When CsAuSe3 (C2/c) is calculated with r2SCAN+rVV10, the average volume per atom is 31.0 Å³ per atom. Experimentally, CsAuSe3 (C2/c) has a volume of 31.67 Å³/atom (diffraction).